## SeSn3Te3Zn (R3m, No. 160)
AM05 results
volume: 37.2 Å³/atom

## ordered Ga0.25Al0.75As (Pmm2, No. 25)
revTPSS results
volume: 22.9 Å³/atom

## KLaSe6Zr2 (P4/mmm, No. 123), at 6 GPa
PET-OMat-S (machine-learned potential) results
volume: 26.4 Å³/atom

## Ag3Mn2Pd3 (I4mm, No. 107), -1.5% uniaxial strain along [001]
SevenNet-l3i5 (machine-learned potential) results
volume: 16.1 Å³/atom

## BiSb3SeTe5 (R3m, No. 160), +1.5% uniaxial strain along [001]
PBE+D3(BJ) results
volume: 31.3 Å³/atom

## cubic perovskite F3KNi (Pm-3m, No. 221), +0.75% biaxial strain in the (001) plane
PBEsol+U results
remark: not the ground state
volume: 13.0 Å³/atom

## MgS (P63mc), at 3 GPa
CHGNet 0.3.0 (machine-learned potential) results
volume: 21.8 Å³/atom
observed: MgS (Fm-3m) at ambient pressure: volume 17.61 Å³/atom (diffraction)

## GeO8Si2W (Pm, No. 6)
DFT-PBE results
volume: 9.3 Å³/atom

## CSiO4 (P-6m2)
PET-OMat-S (machine-learned potential) results
volume: 13.5 Å³/atom

## B2In4P3Sb3 (P3m1, No. 156)
PET-OMAD-S (machine-learned potential) results
volume: 24.1 Å³/atom

## Si4C3Ge (Amm2)
PET-OMAD-S (machine-learned potential) results
volume: 12.6 Å³/atom

## BN2Sb (P-3m1, No. 164), +4.5% uniaxial strain along [0001]
rev-vdW-DF2 results
volume: 14.7 Å³/atom

## MgPbBi2 (P4/mmm)
DFT (LDA) results
volume: 27.8 Å³/atom

## AuGaAl2Sb4 (Cm)
PET-MAD-S 1.6 (machine-learned potential) results
volume: 29.3 Å³/atom

## BaCaHf2O6 (P4/mmm, No. 123)
SevenNet-l3i5 (machine-learned potential) results
volume: 14.3 Å³/atom

## HLuS (P4/nmm, No. 129)
DFT-PBE results
volume: 14.5 Å³/atom

## Bi2PbSi (P3m1, No. 156)
DFT-PBEsol results
volume: 33.1 Å³/atom

## HgS2Se2Zn3 (Pmm2, No. 25)
Stillinger-Weber (force field) results
volume: 22.7 Å³/atom

## Fe2PtNi5 (P4/mmm), +0.5% uniaxial strain along [001]
EAM (force field) results
volume: 11.3 Å³/atom

## BaSnZr2O6 (P4/mmm)
SevenNet-0 (machine-learned potential) results
volume: 15.1 Å³/atom

## Mg3CdO4 (C2/m)
DFT-PBEsol results
volume: 10.3 Å³/atom

## ordered MgS0.5Se0.5 (P-4m2, No. 115), +3.6% biaxial strain in the (001) plane
DFT-r2SCAN results
volume: 24.7 Å³/atom

## Ti4Al2CN (P-3m1)
SevenNet-0 (machine-learned potential) results
volume: 13.6 Å³/atom

## CuZn (R-3m, No. 166)
DFT (LDA) results
volume: 11.9 Å³/atom
observed: CuZn (Pm-3m): volume 12.77 Å³/atom (diffraction)

## CdGeO6SiZn (R3, No. 146)
DFT-r2SCAN results
volume: 10.2 Å³/atom

## FeMnNi3Pd3 (P-4m2, No. 115), -0.8% biaxial strain in the (100) plane
PET-OMat-S (machine-learned potential) results
volume: 13.0 Å³/atom

## GaLuO3 (Cm, No. 8)
PBE+D4 results
volume: 16.0 Å³/atom

## ordered In0.5Ga0.5As (Aem2, No. 39)
DFT (LDA) results
volume: 24.8 Å³/atom

## HfGeO4 (I41/a), +1.5% uniaxial strain along [110]
SevenNet-0 (machine-learned potential) results
volume: 10.6 Å³/atom
observed: unstrained HfGeO4 (I41/a): volume 10.34 Å³/atom (diffraction)

## rock-salt BaS (Fm-3m), -2% uniaxial strain along [001]
PET-MAD-S 1.6 (machine-learned potential) results
volume: 32.6 Å³/atom
observed: unstrained BaS (Fm-3m): volume 32.58 Å³/atom (diffraction)

## 4H-Ge (P6_3/mmc, No. 194), +1.2% biaxial strain in the (0001) plane
PET-OMat-S (machine-learned potential) results
volume: 24.5 Å³/atom
observed: unstrained Ge (Fd-3m): volume 22.63 Å³/atom (298 K, diffraction)

## C7NbTa6 (Immm, No. 71), -2% biaxial strain in the (010) plane
DFT-r2SCAN results
volume: 10.7 Å³/atom